Relaxed structures from a DFT study of Zn on Ba's site in BaTiO3 (R3m)

They can include metastable forms and reference structures, such as a clean host or a free molecule. Learned potentials proposed many of the starting structures, and made any amorphous part.

A periodic cell (Ba25O78Ti26Zn, charge +4, atomic moments summing to 1.7 μB), relaxed in r2SCAN:
130
Lattice="-2.8399 11.4772 -4.6628 -8.5196 -1.6396 -9.3255 -5.6797 6.5584 9.3255" pbc="T T T"
O -9.951 4.134 -11.539
O -9.963 9.021 -11.546
Ti -11.39 9.85 -10.658
Ba -8.568 8.227 -9.292
O -8.545 3.202 -9.199
O -9.982 5.75 -9.194
O -11.382 8.164 -9.209
O -12.833 10.688 -9.21
O -9.917 10.687 -9.209
O -7.118 10.675 -9.211
O -14.213 13.118 -9.213
Ti -11.389 6.585 -8.226
Ti -8.588 11.505 -8.223
Ti -8.532 1.713 -8.088
Ba -8.548 4.948 -6.957
Ba -11.37 9.864 -6.991
O -7.119 2.447 -6.937
O -9.977 2.458 -6.925
O -5.683 4.904 -6.862
O -9.922 7.412 -6.86
O -7.107 7.391 -6.889
O -8.525 9.82 -6.856
Ba -5.769 9.874 -6.945
O -12.768 12.326 -6.871
O -9.964 12.327 -6.876
O -8.548 0.004 -6.845
O -11.392 4.898 -6.837
Ti -11.388 3.304 -5.856
Ti -5.665 3.307 -5.866
Ti -8.56 8.226 -5.868
Ti -11.408 13.148 -5.879
Ba -8.541 1.648 -4.617
O -9.934 4.12 -4.553
O -7.149 4.123 -4.558
Ba -11.343 6.598 -4.632
Ba -5.726 6.562 -4.626
O -12.778 9.047 -4.564
O -4.161 9.228 -4.603
Ba -14.164 11.474 -4.609
Ba -8.6 11.509 -4.618
O -15.566 13.878 -4.566
O -5.704 1.63 -4.549
O -4.272 4.112 -4.547
O -8.532 6.546 -4.54
O -9.958 9.039 -4.531
O -7.021 9.041 -4.53
O -11.373 11.45 -4.533
O -5.774 11.498 -4.544
O -12.804 13.956 -4.535
O -9.908 13.975 -4.526
Ti -8.533 4.929 -3.565
Ti -14.261 14.822 -3.569
Ti -2.861 4.792 -3.455
Ti -11.373 9.867 -3.549
Ti -5.859 10.011 -3.383
Ba -11.342 3.305 -2.274
Ba -5.732 3.296 -2.283
Ba -8.545 8.218 -2.289
O -5.65 8.2 -2.261
Ba -2.847 8.229 -2.262
Ba -14.21 8.321 -2.317
Ba -11.415 13.147 -2.304
Ba -5.697 13.156 -2.276
O -4.211 0.867 -2.219
O -8.545 3.273 -2.206
O -2.836 3.297 -2.242
O -10.043 5.754 -2.228
O -7.101 5.782 -2.214
O -4.304 5.764 -2.221
O -11.437 8.134 -2.203
O -12.822 10.686 -2.204
O -9.942 10.679 -2.2
O -7.129 10.673 -2.229
O -4.302 10.679 -2.213
O -14.226 13.095 -2.192
O -8.537 13.1 -2.199
O -12.761 15.611 -2.199
O -12.97 5.582 -2.074
Ti -5.682 6.589 -1.252
Ti -14.24 11.521 -1.229
Ti -2.981 1.637 -1.062
Ti -11.29 6.607 -1.121
Ti -8.651 11.574 -1.137
Zn -14.264 5.831 -0.554
Ba -8.535 4.939 0.032
Ba -2.872 4.953 0.049
Ba -11.389 9.866 0.036
Ba -5.693 9.868 0.038
Ba -8.55 14.77 0.033
O -1.357 2.323 0.083
O -4.224 2.485 0.086
O -11.341 4.879 0.115
O -5.69 4.902 0.128
O -12.92 7.221 0.086
O -10.02 7.374 0.09
O -7.165 7.413 0.113
O -4.265 7.401 0.12
O -8.556 9.803 0.128
O -12.769 12.327 0.135
O -9.951 12.309 0.109
O -7.105 12.321 0.116
O -11.375 14.731 0.123
Ti -5.681 13.134 1.073
Ti -11.461 13.175 1.139
Ti -5.786 3.365 1.181
Ti -8.47 8.252 1.15
Ba -5.699 6.584 2.343
O -7.102 4.12 2.445
Ba -11.408 6.556 2.357
O -7.131 9.04 2.424
O -4.32 9.059 2.445
Ba -8.546 11.464 2.36
O -5.718 11.482 2.449
O -7.132 14.025 2.419
O -4.25 4.141 2.474
O -8.526 6.533 2.469
O -10.002 9.034 2.455
O -9.873 14.118 2.476
Ti -5.671 9.905 3.42
Ti -8.608 4.955 3.468
Ti -8.434 14.521 3.595
O -9.019 16.592 3.975
Ba -8.572 8.202 4.7
O -5.702 8.253 4.754
O -7.166 10.7 4.78
O -8.556 13.131 4.762
O -7.064 5.759 4.903
O -4.315 5.768 4.879
Ti -5.699 6.745 5.718
O -7.032 7.321 7.192

A periodic cell (Ba25O78Ti26Zn, charge -2), relaxed in r2SCAN with forces of up to 0.14 eV/Å left:
130
Lattice="-2.8399 11.4772 -4.6628 -8.5196 -1.6396 -9.3255 -5.6797 6.5584 9.3255" pbc="T T T"
O -9.935 4.114 -11.575
O -9.94 9.021 -11.543
Ti -11.346 9.833 -10.627
Ba -8.514 8.195 -9.302
O -8.527 3.243 -9.238
O -9.964 5.75 -9.228
O -11.365 8.173 -9.239
O -12.812 10.678 -9.231
O -9.911 10.682 -9.241
O -7.11 10.676 -9.23
O -14.213 13.109 -9.242
Ti -8.506 1.571 -8.239
Ti -11.331 6.567 -8.204
Ti -8.517 11.459 -8.214
Ba -8.512 4.906 -6.985
Ba -11.343 9.836 -6.988
Ba -5.671 9.843 -6.964
O -8.525 0.003 -6.881
O -9.968 2.471 -6.893
O -7.068 2.477 -6.896
O -11.372 4.899 -6.902
O -5.679 4.91 -6.907
O -12.812 7.397 -6.894
O -9.932 7.393 -6.907
O -7.122 7.395 -6.9
O -8.522 9.828 -6.91
O -12.771 12.314 -6.917
O -9.959 12.318 -6.896
Ti -11.322 3.262 -5.885
Ti -5.668 3.27 -5.876
Ti -8.485 8.195 -5.856
Ti -11.346 13.105 -5.859
Ba -8.509 1.638 -4.641
O -5.676 1.628 -4.567
O -9.931 4.118 -4.579
O -7.121 4.117 -4.568
O -4.239 4.12 -4.569
O -8.528 6.547 -4.576
Ba -11.337 6.563 -4.646
Ba -5.677 6.56 -4.639
O -12.776 9.032 -4.587
O -9.967 9.032 -4.567
O -7.086 9.035 -4.586
O -4.279 9.025 -4.565
Ba -14.18 11.484 -4.641
O -11.371 11.469 -4.586
Ba -8.515 11.469 -4.637
O -5.687 11.463 -4.571
O -15.615 13.95 -4.582
O -12.819 13.962 -4.568
O -9.927 13.956 -4.579
Ti -5.601 9.87 -3.57
Ti -14.247 14.783 -3.576
Ti -8.496 4.904 -3.534
Ti -2.816 4.91 -3.527
Ti -11.337 9.83 -3.528
Ba -11.347 3.274 -2.311
O -8.53 3.272 -2.251
Ba -5.678 3.281 -2.306
Ba -14.191 8.206 -2.306
O -11.383 8.173 -2.253
Ba -8.502 8.204 -2.312
Ba -2.831 8.215 -2.318
O -9.941 10.675 -2.252
Ba -11.366 13.12 -2.319
O -8.529 13.11 -2.25
Ba -5.655 13.105 -2.322
O -4.211 0.84 -2.237
O -2.828 3.247 -2.244
O -12.829 5.726 -2.158
O -4.276 5.746 -2.238
O -9.99 5.754 -2.237
O -7.093 5.757 -2.246
O -5.678 8.174 -2.242
O -12.805 10.67 -2.24
O -7.129 10.68 -2.23
O -4.267 10.663 -2.229
O -14.217 13.089 -2.24
O -12.766 15.605 -2.248
Ti -2.854 1.649 -1.159
Ti -11.315 6.569 -1.156
Ti -5.653 6.564 -1.216
Ti -14.179 11.48 -1.208
Ti -8.491 11.467 -1.206
Ba -8.515 4.913 0.012
Ba -2.828 4.929 0.023
Ba -11.36 9.842 0.021
Ba -5.671 9.839 0.016
Ba -8.512 14.742 0.018
O -4.26 2.464 0.09
O -1.41 2.481 0.091
O -11.369 4.906 0.078
O -5.683 4.895 0.086
O -12.797 7.393 0.09
O -9.949 7.39 0.078
O -7.13 7.393 0.097
O -4.252 7.394 0.085
O -8.533 9.823 0.085
O -12.771 12.313 0.082
O -9.968 12.32 0.099
O -7.097 12.322 0.085
O -11.367 14.749 0.081
Ti -5.672 3.276 1.144
Ti -8.491 8.203 1.144
Ti -11.338 13.118 1.125
Ti -5.646 13.117 1.109
Ba -11.373 6.554 2.335
Ba -5.669 6.56 2.314
O -7.118 4.117 2.422
O -4.254 4.113 2.414
O -8.526 6.544 2.417
O -9.953 9.033 2.429
O -7.096 9.035 2.415
Ba -8.515 11.482 2.352
O -5.696 11.469 2.415
O -9.927 13.976 2.412
O -7.144 13.98 2.436
O -8.529 16.45 2.514
Ti -8.539 4.901 3.436
Ti -5.654 9.864 3.445
Ti -8.499 14.729 3.505
Ba -8.53 8.207 4.685
O -8.527 13.116 4.744
O -7.083 5.761 4.754
O -4.29 5.755 4.762
O -5.693 8.18 4.753
O -7.122 10.676 4.759
Ti -5.677 6.56 5.681
O -7.054 7.365 7.19
Zn -5.653 6.577 8.41

A periodic cell (Ba25O78Ti26Zn, charge +1, atomic moments summing to 0.9 μB), relaxed in r2SCAN:
130
Lattice="-2.8399 11.4772 -4.6628 -8.5196 -1.6396 -9.3255 -5.6797 6.5584 9.3255" pbc="T T T"
O -9.951 4.156 -11.526
O -9.951 9.051 -11.521
Ti -11.38 9.867 -10.625
Ba -8.536 8.246 -9.272
O -8.538 3.236 -9.182
O -9.975 5.779 -9.185
O -11.376 8.199 -9.195
O -12.838 10.707 -9.183
O -9.915 10.706 -9.187
O -7.118 10.71 -9.194
O -14.213 13.134 -9.193
Ti -11.367 6.621 -8.21
Ti -8.561 11.514 -8.203
Ti -8.523 1.772 -8.048
Ba -11.372 9.881 -6.963
O -9.96 2.472 -6.907
O -7.115 2.464 -6.913
O -5.709 4.905 -6.85
Ba -8.529 4.998 -6.943
O -12.829 7.424 -6.855
O -9.938 7.436 -6.852
O -7.141 7.435 -6.86
O -8.53 9.861 -6.857
Ba -5.676 9.897 -6.926
O -12.766 12.351 -6.859
O -9.964 12.354 -6.855
O -8.54 0.02 -6.805
O -11.362 4.913 -6.846
Ti -8.507 8.266 -5.861
Ti -11.406 13.17 -5.857
Ti -11.393 3.343 -5.838
Ti -5.634 3.347 -5.826
Ba -8.539 1.665 -4.587
Ba -11.36 6.628 -4.622
Ba -5.698 6.616 -4.623
O -4.309 9.04 -4.557
Ba -14.217 11.541 -4.633
Ba -8.539 11.511 -4.612
O -15.608 13.962 -4.558
O -5.701 1.649 -4.527
O -9.928 4.136 -4.538
O -7.15 4.133 -4.538
O -4.283 4.127 -4.539
O -8.539 6.558 -4.521
O -12.78 9.081 -4.543
O -9.984 9.077 -4.517
O -7.1 9.061 -4.535
O -11.371 11.497 -4.525
O -5.747 11.482 -4.528
O -12.809 13.981 -4.532
Ti -5.616 9.917 -3.578
Ti -14.3 14.841 -3.58
Ti -8.521 4.953 -3.546
Ti -2.849 4.995 -3.528
Ti -11.359 9.908 -3.54
Ba -14.213 8.376 -2.356
Ba -11.392 3.328 -2.265
Ba -5.712 3.322 -2.278
Ba -8.504 8.259 -2.301
Ba -2.862 8.268 -2.318
Ba -5.677 13.129 -2.284
Ba -11.391 13.173 -2.289
O -4.204 0.876 -2.202
O -8.537 3.295 -2.19
O -2.825 3.266 -2.175
O -10.023 5.789 -2.212
O -7.106 5.781 -2.191
O -4.304 5.767 -2.195
O -11.41 8.193 -2.178
O -5.69 8.188 -2.187
O -12.825 10.726 -2.191
O -9.951 10.706 -2.2
O -7.157 10.714 -2.179
O -4.286 10.687 -2.196
O -14.227 13.131 -2.191
O -8.531 13.132 -2.202
O -12.752 15.64 -2.183
O -12.874 5.746 -2.062
Ti -5.686 6.606 -1.217
Ti -8.524 11.528 -1.216
Ti -14.212 11.576 -1.205
Ti -2.945 1.718 -1.125
Ti -11.284 6.638 -1.139
Zn -14.215 5.97 -0.612
Ba -2.861 4.986 0.048
Ba -11.369 9.915 0.048
Ba -5.689 9.883 0.035
Ba -8.536 14.789 0.046
O -1.333 2.353 0.124
O -7.061 2.52 0.147
O -4.23 2.507 0.127
O -11.325 4.925 0.131
Ba -8.536 4.952 0.052
O -12.899 7.276 0.126
O -9.998 7.423 0.121
O -7.166 7.426 0.141
O -4.255 7.419 0.141
O -12.787 12.35 0.135
O -9.993 12.35 0.137
O -7.109 12.351 0.133
O -11.368 14.778 0.133
O -5.681 4.92 0.152
O -8.553 9.837 0.151
Ti -11.356 13.191 1.129
Ti -5.703 13.164 1.114
Ti -5.741 3.353 1.174
Ti -8.494 8.267 1.159
Ba -11.399 6.575 2.377
Ba -5.695 6.612 2.376
Ba -8.53 11.551 2.378
O -8.532 16.376 2.402
O -7.105 4.152 2.459
O -4.23 4.155 2.482
O -8.54 6.575 2.468
O -9.993 9.059 2.475
O -7.118 9.056 2.458
O -5.704 11.478 2.469
O -9.949 13.983 2.457
O -7.145 13.987 2.468
Ti -8.534 14.873 3.447
Ti -8.577 4.977 3.466
Ti -5.682 9.896 3.457
Ba -8.536 8.247 4.724
O -7.086 5.826 4.823
O -4.267 5.812 4.803
O -5.691 8.219 4.836
O -7.156 10.71 4.79
O -8.552 13.105 4.812
Ti -5.694 6.594 5.795
O -7.024 7.382 7.262

A periodic cell (Ba25O78Ti26Zn, charge +3, atomic moments summing to 0.9 μB), relaxed in r2SCAN:
130
Lattice="-2.8399 11.4772 -4.6628 -8.5196 -1.6396 -9.3255 -5.6797 6.5584 9.3255" pbc="T T T"
O -9.953 4.132 -11.531
O -9.974 9.023 -11.538
Ti -11.394 9.852 -10.651
Ba -8.566 8.225 -9.291
O -8.552 3.216 -9.192
O -9.99 5.752 -9.191
O -11.391 8.164 -9.202
O -12.847 10.691 -9.203
O -9.938 10.687 -9.206
O -7.15 10.685 -9.194
O -14.229 13.118 -9.201
Ti -8.543 1.658 -8.161
Ti -11.399 6.582 -8.22
Ti -8.588 11.495 -8.229
Ba -8.562 4.929 -6.961
Ba -11.382 9.861 -6.986
Ba -5.771 9.878 -6.953
O -10 2.472 -6.891
O -7.112 2.473 -6.9
O -5.687 4.918 -6.861
O -9.933 7.412 -6.857
O -7.127 7.397 -6.875
O -8.541 9.824 -6.853
O -12.785 12.331 -6.864
O -9.992 12.331 -6.869
O -8.554 0.007 -6.842
O -11.407 4.904 -6.832
Ti -11.388 3.293 -5.868
Ti -5.708 3.286 -5.886
Ti -8.557 8.214 -5.873
Ti -11.413 13.145 -5.884
Ba -8.55 1.651 -4.625
Ba -11.361 6.586 -4.63
Ba -5.736 6.556 -4.623
O -4.17 9.235 -4.6
Ba -14.174 11.472 -4.607
Ba -8.6 11.511 -4.627
O -15.579 13.888 -4.556
O -5.713 1.636 -4.545
O -9.942 4.127 -4.539
O -7.153 4.134 -4.548
O -4.263 4.124 -4.528
O -8.543 6.553 -4.533
O -9.973 9.045 -4.521
O -7.025 9.049 -4.528
O -12.779 9.053 -4.546
O -11.385 11.459 -4.529
O -5.769 11.502 -4.534
O -12.823 13.96 -4.528
O -9.927 13.977 -4.525
Ti -8.544 4.926 -3.562
Ti -11.386 9.865 -3.555
Ti -2.875 4.794 -3.462
Ti -14.244 14.831 -3.547
Ti -5.861 10.014 -3.391
Ba -11.359 3.313 -2.273
Ba -5.736 3.288 -2.293
Ba -8.559 8.211 -2.293
O -5.655 8.201 -2.26
Ba -2.852 8.232 -2.258
Ba -14.218 8.297 -2.304
Ba -11.414 13.149 -2.304
Ba -5.706 13.167 -2.288
O -4.244 0.872 -2.197
O -8.558 3.279 -2.205
O -2.852 3.29 -2.221
O -10.051 5.758 -2.211
O -7.104 5.784 -2.208
O -4.309 5.767 -2.21
O -11.441 8.13 -2.192
O -12.83 10.685 -2.2
O -9.946 10.683 -2.186
O -7.138 10.678 -2.225
O -4.307 10.686 -2.202
O -14.234 13.092 -2.191
O -8.551 13.097 -2.189
O -12.783 15.604 -2.2
O -12.964 5.627 -2.051
Ti -11.345 6.582 -1.152
Ti -5.69 6.59 -1.248
Ti -14.25 11.507 -1.223
Ti -2.938 1.619 -1.127
Ti -8.651 11.568 -1.142
Zn -14.301 5.73 -0.497
Ba -8.536 4.937 0.032
Ba -11.406 9.847 0.033
Ba -5.71 9.861 0.042
Ba -8.557 14.779 0.025
O -1.37 2.36 0.106
O -4.274 2.498 0.115
O -11.355 4.886 0.13
O -5.702 4.905 0.131
Ba -2.867 4.936 0.056
O -12.898 7.285 0.124
O -9.994 7.381 0.108
O -7.166 7.415 0.12
O -4.271 7.399 0.123
O -8.563 9.804 0.131
O -12.774 12.326 0.139
O -9.967 12.316 0.124
O -7.117 12.322 0.125
O -11.388 14.735 0.132
Ti -5.733 3.332 1.125
Ti -8.527 8.223 1.119
Ti -5.69 13.133 1.079
Ti -11.452 13.154 1.13
Ba -11.406 6.561 2.359
Ba -5.707 6.574 2.355
O -7.121 9.049 2.448
O -4.323 9.063 2.449
Ba -8.559 11.451 2.361
O -7.149 14.032 2.432
O -7.142 4.131 2.466
O -4.272 4.14 2.479
O -8.537 6.538 2.477
O -10.002 9.041 2.459
O -5.728 11.488 2.457
O -9.882 14.122 2.486
Ti -5.702 9.89 3.41
Ti -8.575 4.935 3.453
Ti -8.45 14.522 3.602
O -8.999 16.602 3.982
Ba -8.581 8.192 4.699
O -5.705 8.251 4.767
O -7.169 10.698 4.794
O -8.561 13.129 4.774
O -7.075 5.758 4.902
O -4.338 5.767 4.905
Ti -5.711 6.745 5.739
O -7.1 7.366 7.187

A periodic cell (Ba11O36Ti12Zn), relaxed in r2SCAN with forces of up to 0.23 eV/Å left:
60
Lattice="-5.6797 6.5584 -4.6628 2.8399 8.198 4.6628 5.6797 6.5584 -4.6628" pbc="T T T"
Ba 0.007 9.846 -6.989
O -2.845 9.788 -6.875
O 2.859 9.783 -6.885
O -1.414 12.293 -6.873
O 1.422 12.292 -6.882
O 0.006 14.763 -6.875
O 1.466 17.248 -6.875
Ti 0.01 13.112 -5.997
Ba -0.004 6.555 -4.652
Ba 2.842 11.48 -4.654
O -2.836 6.538 -4.563
O 2.843 6.534 -4.561
O -4.269 9.036 -4.561
O -1.409 9.022 -4.562
O 1.413 9.019 -4.566
O 4.284 9.028 -4.568
O 0 11.436 -4.558
O -1.44 13.952 -4.566
O 1.455 13.964 -4.563
O 4.231 13.964 -4.556
Ba -0.002 16.406 -4.627
O 2.842 16.397 -4.566
O 1.404 18.866 -4.565
Ti 0.002 9.848 -3.555
Ti 5.68 9.767 -3.597
Ti 2.833 14.733 -3.563
Ba 2.861 8.181 -2.354
Ba 0.01 3.28 -2.332
Ba -2.85 8.178 -2.329
Ba 0.002 13.123 -2.326
Ba 5.685 13.098 -2.324
O -1.393 5.753 -2.23
O 1.392 5.764 -2.229
O 0.002 8.186 -2.228
O -1.445 10.692 -2.238
O 1.44 10.668 -2.235
O 4.222 10.673 -2.223
O 2.841 13.104 -2.242
O 1.377 15.589 -2.229
O 4.306 15.581 -2.224
O -2.834 13.172 -2.125
O -1.469 15.546 -2.117
Ti -0.01 6.542 -1.251
Ti -2.846 11.438 -1.176
Ti 2.844 11.484 -1.235
Ti 0.023 16.41 -1.191
Ti 5.652 16.41 -1.202
Ba 2.828 4.911 0.019
Ba -0.009 9.843 0.025
O -0.001 4.887 0.097
O 1.445 7.393 0.107
O 2.836 9.817 0.102
O -1.396 12.303 0.095
O 1.39 12.318 0.091
O 4.293 12.321 0.094
Ti 2.846 8.19 1.007
Ti -0.055 13.149 1.058
Ti 5.734 13.151 1.069
O 1.464 8.986 2.534
Zn 2.828 8.195 3.767

A periodic cell (Ba11O36Ti12Zn), relaxed in r2SCAN with forces of up to 0.21 eV/Å left:
60
Lattice="-5.6797 6.5584 -4.6628 2.8399 8.198 4.6628 5.6797 6.5584 -4.6628" pbc="T T T"
Ba -0.058 9.867 -7.016
O -1.358 12.346 -7.041
O 1.479 12.255 -6.974
O 2.888 9.779 -6.948
O 0.066 14.736 -6.933
Ti 2.669 8.268 -5.875
Ti -0.092 13.171 -5.932
Zn 4.786 6.818 -4.826
Ba -0.028 6.547 -4.655
O -4.175 8.993 -4.678
O 1.47 8.997 -4.665
O -1.371 13.911 -4.688
O 2.843 16.455 -4.682
O 1.505 18.942 -4.72
O -2.791 6.538 -4.645
O 2.849 6.516 -4.628
O 4.382 8.806 -4.589
O -1.364 9.004 -4.627
O 0.01 11.428 -4.643
Ba 2.805 11.48 -4.644
O 1.474 13.932 -4.635
Ti -3.009 5.001 -3.552
Ti 2.715 4.883 -3.462
Ti -0.116 9.892 -3.54
Ti 5.623 9.863 -3.474
Ti 2.72 14.691 -3.45
O 4.304 10.587 -2.357
O -2.762 13.081 -2.383
O -1.375 5.73 -2.294
O 1.463 5.686 -2.32
O 0.039 8.134 -2.288
Ba -2.875 8.204 -2.324
Ba 2.793 8.191 -2.299
O -1.364 10.617 -2.341
O -4.235 10.664 -2.314
O 1.465 10.659 -2.296
Ba -0.027 13.099 -2.319
O 2.873 13.14 -2.346
Ba 5.63 13.088 -2.323
O 1.482 15.546 -2.347
O -1.345 15.576 -2.327
O 4.306 15.585 -2.319
O 0.046 18.034 -2.341
Ti -0.125 6.593 -1.203
Ti 2.716 11.409 -1.089
Ti -2.928 11.474 -1.102
Ti -0.152 16.354 -1.137
O -0.009 4.817 0.032
Ba 2.801 4.904 -0.009
O -1.369 7.348 -0.012
Ba -0.04 9.81 0.01
Ba 5.641 9.816 0.027
O 2.833 9.863 0.017
O -1.358 12.279 0.023
O 1.466 12.278 -0.01
O 4.307 12.287 0.028
O 1.472 7.383 0.085
Ti 2.788 8.077 1.244
Ba 2.794 11.427 2.365
O 1.544 8.88 2.507

A periodic cell (Ba25O78Ti26Zn, charge +2), relaxed in r2SCAN with forces of up to 0.11 eV/Å left:
130
Lattice="-2.8399 11.4772 -4.6628 -8.5196 -1.6396 -9.3255 -5.6797 6.5584 9.3255" pbc="T T T"
O -9.927 9.006 -11.55
O -9.916 4.125 -11.547
Ti -11.345 9.833 -10.668
Ba -8.519 8.208 -9.307
O -8.531 3.18 -9.212
O -9.948 5.741 -9.202
O -11.349 8.158 -9.224
O -12.811 10.687 -9.22
O -9.904 10.675 -9.222
O -7.117 10.682 -9.207
O -14.198 13.111 -9.218
Ti -8.443 1.583 -8.215
Ti -11.348 6.574 -8.237
Ti -8.553 11.48 -8.243
Ba -8.52 4.902 -6.984
Ba -5.738 9.848 -6.962
Ba -11.349 9.852 -7.002
O -8.491 0 -6.858
O -9.986 2.454 -6.909
O -7.072 2.469 -6.893
O -11.374 4.891 -6.853
O -5.652 4.906 -6.872
O -12.807 7.418 -6.9
O -9.911 7.396 -6.876
O -7.112 7.386 -6.885
O -8.523 9.815 -6.873
O -12.762 12.325 -6.887
O -9.971 12.322 -6.887
Ti -11.331 3.261 -5.896
Ti -5.675 3.27 -5.905
Ti -8.524 8.202 -5.892
Ti -11.395 13.14 -5.892
Ba -11.328 6.57 -4.652
Ba -8.514 1.638 -4.644
O -5.679 1.629 -4.56
O -9.91 4.108 -4.559
O -7.123 4.126 -4.557
Ba -5.706 6.554 -4.646
O -12.751 9.034 -4.566
O -4.15 9.161 -4.598
Ba -14.151 11.469 -4.628
Ba -8.572 11.498 -4.646
O -5.712 11.464 -4.576
O -12.755 13.951 -4.551
O -4.227 4.118 -4.539
O -8.521 6.538 -4.548
O -9.955 9.028 -4.538
O -7.043 9.039 -4.541
O -11.356 11.442 -4.548
O -15.494 13.83 -4.529
O -9.875 13.965 -4.545
Ti -8.52 4.913 -3.577
Ti -11.366 9.842 -3.575
Ti -14.247 14.781 -3.588
Ti -2.84 4.824 -3.498
Ti -5.81 9.976 -3.457
Ba -11.347 3.305 -2.283
Ba -5.713 3.286 -2.309
Ba -8.538 8.196 -2.312
O -5.62 8.186 -2.284
Ba -2.813 8.23 -2.292
Ba -14.189 8.26 -2.312
Ba -11.374 13.137 -2.321
Ba -5.652 13.139 -2.321
O -4.249 0.867 -2.213
O -8.529 3.273 -2.224
O -2.831 3.289 -2.219
O -10.04 5.74 -2.233
O -7.077 5.778 -2.219
O -4.278 5.758 -2.226
O -11.413 8.107 -2.216
O -12.79 10.663 -2.213
O -9.905 10.67 -2.202
O -7.093 10.67 -2.248
O -4.256 10.688 -2.22
O -14.173 13.08 -2.184
O -8.508 13.082 -2.207
O -12.723 15.603 -2.198
O -12.994 5.634 -2.015
Ti -5.657 6.583 -1.26
Ti -2.927 1.637 -1.194
Ti -11.344 6.553 -1.154
Ti -14.2 11.495 -1.235
Ti -8.585 11.536 -1.177
Ba -8.514 4.92 0.02
Ba -2.824 4.937 0.034
Ba -11.357 9.838 0.02
Ba -5.665 9.852 0.015
Ba -8.513 14.764 0.015
O -1.24 2.239 0.056
O -4.213 2.485 0.104
O -11.322 4.876 0.107
O -5.66 4.893 0.111
O -12.745 7.379 0.136
O -9.925 7.371 0.09
O -7.112 7.409 0.1
O -4.227 7.39 0.104
O -8.514 9.803 0.11
O -12.734 12.3 0.133
O -9.931 12.307 0.11
O -7.078 12.312 0.111
O -11.347 14.721 0.121
Ti -5.69 3.323 1.112
Ti -8.493 8.204 1.094
Ti -11.385 13.13 1.11
Ti -5.653 13.127 1.067
Ba -11.35 6.531 2.346
Ba -5.666 6.561 2.329
Ba -8.52 11.461 2.347
O -7.092 4.114 2.442
O -9.963 9.034 2.436
O -7.08 9.048 2.431
O -5.698 11.491 2.441
O -7.143 14.066 2.42
O -4.243 4.126 2.461
O -8.491 6.537 2.453
O -9.867 14.052 2.464
Ti -8.524 4.921 3.435
Ti -5.666 9.879 3.387
Ti -8.46 14.563 3.6
O -9.084 16.563 3.761
Ba -8.553 8.189 4.67
O -5.667 8.237 4.731
O -7.133 10.688 4.782
O -8.533 13.119 4.764
O -7.046 5.737 4.858
O -4.319 5.767 4.918
Ti -5.703 6.732 5.709
O -7.148 7.394 7.065
Zn -5.938 7.109 8.735

A periodic cell (Ba11O36Ti12Zn, charge +4, net moment 2 μB), relaxed in HSE06 with forces of up to 0.11 eV/Å left:
60
Lattice="-5.6797 6.5584 -4.6628 2.8399 8.198 4.6628 5.6797 6.5584 -4.6628" pbc="T T T"
O 1.426 12.225 -6.957
O 2.905 9.733 -6.885
O -1.416 12.28 -6.878
O 0.034 14.694 -6.815
Ti -0.006 13.078 -6.058
O 2.3 19.694 -5.436
O -4.297 8.825 -4.653
Ba 2.846 11.438 -4.707
O 1.544 18.97 -4.65
O 4.417 8.885 -4.57
O -1.43 8.98 -4.624
O 1.416 9.011 -4.596
O 0.011 11.373 -4.581
O 1.5 13.897 -4.576
O 4.26 13.918 -4.589
O 2.85 16.334 -4.631
O 2.798 6.539 -4.548
O -1.482 13.941 -4.409
Ti 0.05 9.857 -3.626
Ti 2.794 14.594 -3.575
Ti 2.678 5.122 -3.477
Ti 5.612 9.955 -3.473
Ba -0.012 3.437 -2.396
Ba -2.88 8.092 -2.42
Ba 2.88 8.214 -2.363
O 1.433 5.757 -2.261
O 4.324 10.619 -2.35
O -4.155 10.716 -2.264
O -1.424 10.67 -2.298
O 1.473 10.672 -2.286
Ba -0.001 13.125 -2.331
O 2.864 13.1 -2.298
Ba 5.607 13.137 -2.335
O 1.371 15.55 -2.299
O 4.345 15.588 -2.252
O 0.036 17.936 -2.267
Ba 2.878 18.009 -2.32
O -1.351 5.768 -2.231
O 0.012 8.155 -2.216
O -1.532 15.466 -2.103
Ti 5.623 16.391 -1.251
Ti -0.097 6.633 -1.244
Ti 2.706 11.534 -1.215
Ti 0.124 16.455 -1.239
Ti -2.71 11.132 -1.145
Zn -0.012 0.994 -0.656
Ba 2.841 4.927 -0.03
Ba 0.036 9.797 0.02
Ba 5.666 9.811 -0.015
O 2.879 9.855 0.018
O -1.307 12.145 0.043
O 1.51 12.252 -0.013
Ba 2.803 14.766 -0.023
O 0.044 4.825 0.089
O 4.398 12.321 0.083
O 0.057 14.604 0.07
O 1.48 7.389 0.205
Ti 2.824 8.353 0.99
Ti -0.156 13.151 1.047
O 1.525 8.958 2.513
